First-principles data

HSE06 predicts that In₃Se₂S₂ (C2/m, no. 12) (-3% isotropic strain within the (001) plane) has a density of states within about 0.2 eV of the Fermi level of 0.175 states/eV per atom, an energy relative to the unstrained cell of 14.42 meV/atom and a mean in-plane stress, positive in tension of -3.276 GPa.
HSE06 gives MgHg2Te3 (Imm2) (at 6 GPa) a calculated smallest direct gap of 1.359 eV.
r2SCAN gives AuTa (P4/nmm, no. 129) a formation energy of -0.1 eV per atom.
PBEsol gives Cr₄MoSc (F-43m, no. 216) a volume of 13 Å³ per atom.
PET-MAD-S 1.6 (machine-learned potential) predicts that Hg2SnGeAsP3 (P1) has a shear modulus (Hill average) of 30.19 GPa, a Young's modulus (Hill average) of 78.40 GPa, a highest zone-centre vibration of the computed cell of 344.1 cm⁻¹, an energy of mixing from Hg2SnGeP4 and Hg2SnGeAs4 in the I-4 structure of 1.441 meV/atom, a Poisson's ratio (Hill average) of 0.299 and a longitudinal speed of sound in a polycrystal of 4.048 km/s.
Tersoff (force field) gives bct elemental silicon (I4/mmm, no. 139) (under 2 GPa pressure) a volume of 21 Å³ per atom. Measurements on Si (Fd-3m) at ambient pressure find a volume of 20.02 Å³/atom (diffraction).
r2SCAN predicts that InHf₃N (Pm-3m, no. 221) has a lowest optical phonon at the zone centre (negative if imaginary) of 47.62 cm⁻¹.
LDA gives IrPtAl2 (Cmme) a density of states within about 0.2 eV of the Fermi level of 0.455 states/eV per atom.
rev-vdW-DF2 predicts that RhCaN (P4/mmm, no. 123) has a density of states within about 0.2 eV of the Fermi level of 0.464 states/eV per atom and a mean Fermi velocity of 6.266 10⁵ m/s.
rVV10 predicts that ScBi3Se2Te4 (Pm) has a mean electron effective mass of 0.30 electron masses.
r2SCAN predicts that In₂BP₂Sb (P3m1, no. 156) has a volume of 24 Å³ per atom.
PBEsol predicts that TiNiSi4 (R-3m) has an elastic constant C33 of 301.8 GPa, an elastic constant C44 of 107.9 GPa, a Drude plasma energy (mean over directions) of 3.164 eV, a resistivity times mean free path, ρλ (mean over directions) of 21.44 10⁻¹⁶ Ω m², a resistivity times mean free path, ρλ (in the basal plane) of 25.30 10⁻¹⁶ Ω m² and a Poisson's ratio (Hill average) of 0.261.